DFT-PBEsol gives thortveitite-type indium digermanate [#12] a volume per atom of 13.0 Å³ per atom. Measurements on it find a volume of 12.54 Å³/atom (diffraction).
DFT-PBEsol gives TiMoCu6 [P4/mmm] a volume per atom of 12.7 Å³ per atom.
TM gives Si<sub>4</sub>C<sub>3</sub>Ge [#121] a volume per atom of 12.4 Å³ per atom.
MACE-MPA-0 (machine-learned potential) predicts that ScAgSi [#187] has a volume per atom of 17.9 Å³ per atom.